Calculated properties

| formula | space group | case | method | remark | result | lab value |
|---|---|---|---|---|---|---|
| C6H2Br2N2O | P2_12_12_1 | - | HSE12s | - | calculated minimum direct band gap 2.771 eV | - |
| Lu2Mo2C3 | C2/m | -0.75% biaxial strain in the (001) plane | SCAN | - | mean density of states in a window of roughly ±0.2 eV centred on E_F 0.292 states/eV per atom | - |
| TaAlCo3Ni | R3m | - | EAM (force field) | - | volume per atom 13.1 Å3/atom | - |
| Hf4CoP | P4/mcc | -2.25% uniaxial strain along [001] | WC | - | mean density of states in a window of roughly ±0.4 eV centred on E_F 0.940 states/eV per atom | - |
| Na2AgTlF6 | R3 | - | PBEsol | - | m_e* 0.57 m_0 | - |
| CaFeIrGe2 | I-4m2 | +1.5% biaxial strain in the (100) plane | r²SCAN | - | magnetic moment 0.56 Bohr magnetons per atom | - |
| FePt2Mn6 | C2/m | - | PBEsol | not the ground state; doubtful | magnetic moment 0.50 Bohr magnetons per atom | - |
| Sb2STe2 | P2/m | - | rev-vdW-DF2 | without LO-TO splitting | top zone-centre optical mode 218 cm-1 | - |
| Ni3Mg | I4/mmm | - | PBEsol | - | Fermi-surface average of v_F 1.741 10⁵ m/s; spin polarization P close to the Fermi level -54.94 %; maximum atom-resolved spin moment 0.422 μ_B | - |
| ZnCu7 | Fm-3m | - | MACE-MPA-0 (machine-learned potential) | - | longitudinal wave speed c_L in a polycrystal 4.590 km/s; transverse wave speed c_T in a polycrystalline solid 2.242 km/s; θ_D^el 325.2 K | - |
| Nb4ZnC2As | P-6m2 | +1.5% biaxial strain in the (0001) plane | MS-B86bl | - | mean density of states in a window of roughly ±0.2 eV centred on E_F 0.346 states/eV per atom | - |
| C2F6Hg2O6Se2 | P-1 | at 1.5 GPa | optB88-vdW | doubtful | m_e* 1.02 m_0 | - |
| RuTi2O6 | P312 | +1.5% biaxial strain in the (0001) plane, other dimensions held | HSE06 | - | maximum atom-resolved spin moment 1.462 μ_B | - |
| Ta2W4Mo | R-3m | +2.4% uniaxial strain along [0001] | PBEsol | - | mean density of states in a window of roughly ±0.2 eV centred on E_F 0.371 states/eV per atom; strain energy 7.595 meV/atom; uniaxial stress (tension positive) 5.901 GPa | - |
| Ti6MoFe | I4/mmm | +0.75% uniaxial strain along [001] | r²SCAN | - | mean density of states in a window of roughly ±0.2 eV centred on E_F 1.213 states/eV per atom; strain energy 0.210 meV/atom; uniaxial stress (tension positive) 1.066 GPa | - |
| MoFe3 | Cmcm | - | MACE-MPA-0 (machine-learned potential) | - | bulk modulus K 188 GPa | - |
| Sc3Al2Ga2N7 | R3m | - | MACE-MPA-0 (machine-learned potential) | - | ΔE_f -1.17 eV per atom | - |
| SiF4 (silicon(IV) fluoride) | C2/c | - | rVV10 | doubtful | m_h* (harmonic average over directions) 7.029 m_0 | - |
| La5As4Bi | R-3m | - | TPSS | - | mean density of states in a window of roughly ±0.2 eV centred on E_F 0.171 states/eV per atom | - |
| YScIn2N4 | R3m | - | PBEsol | - | calculated bandgap 1.01 eV | - |
| Ru7Co | R-3m | - | SevenNet-0 (machine-learned potential) | - | ΔE_f 0.08 eV per atom | - |
| MnFe2 | Fmmm | +1.6% biaxial strain in the (001) plane, other dimensions held | LDA (VWN) | - | mean density of states in a window of roughly ±0.2 eV centred on E_F 1.291 states/eV per atom; Fermi-surface average of v_F 2.873 10⁵ m/s; spin polarization P close to the Fermi level 44.00 %; maximum atom-resolved spin moment 2.079 μ_B | - |
| C5H10N10O2 | P-1 | at 1 GPa | rVV10 | - | volume per atom 9.5 Å3/atom | C5H10N10O2 (P-1) at ambient pressure: volume 10.41 Å³/atom (100 K, diffraction) |
| HfTa3C3Si | R3m | - | r²SCAN | - | volume per atom 12.9 Å3/atom | - |